Simulation summary

According to LAK, orthorhombic Rb2CuVS4 (#70) (on the r2SCAN+rVV10 structure) has a calculated direct gap Eg^dir of 1.81 eV.
According to BEEF-vdW, monoclinic TiCl4 (#14) has an enthalpy of formation of -1.8 eV/atom.
At the B3LYP level, monoclinic K3Ta2AsS11 (#9) (remark: it relaxed far from the starting structure) shows a calculated direct gap Eg^dir of 3.28 eV. As measured, K3Ta2AsS11 (Cc) has an optical gap of 2.21 eV (powder, electronic absorption spectroscopy).
According to revPBE, cubic Cs (#229) (remark: from a calculation that gave no moduli) has a C11 of 1.8 GPa, a C12 of 1.6 GPa, a C13 of 1.6 GPa, a C33 of 1.8 GPa, a C44 of 1.2 GPa and a C66 of 1.2 GPa. Experiment gives Cs (Im-3m) a C11 of 2.47 GPa (bcc, single crystal, 78 K), a C12 of 2.06 GPa (cubic, single crystal, 78 K) and a C44 of 1.48 GPa (bcc, single crystal, 78 K).
At the optB86b-vdW level, orthorhombic Bi2Ga4O9 (#55) shows an enthalpy of formation of -1.8 eV/atom.
According to r²SCAN, monoclinic HfO2 (P21/c) has a lattice constant a of 5.110 Å, a b of 5.179 Å, a lattice parameter c of 5.286 Å and a lattice angle β of 99.55 degrees. Experiment gives it a = 5.117, b = 5.175, c = 5.291 Å (on the paper's own axes).
According to HSEsol, cubic perovskite BaSnO3 has a calculated energy band gap of 2.9 eV. As measured, BaSnO3 (Pm-3m) has a band gap of 2.99 eV (cubic perovskite, single crystal, 300 K, optical absorption).
According to r2SCAN+D3, rock-salt LiCl (#225) has a K0 of 37 GPa. Experimentally, LiCl (Fm-3m) has a bulk modulus of 29.65 GPa (rock salt, 295 K, isothermal, ultrasonic pulse).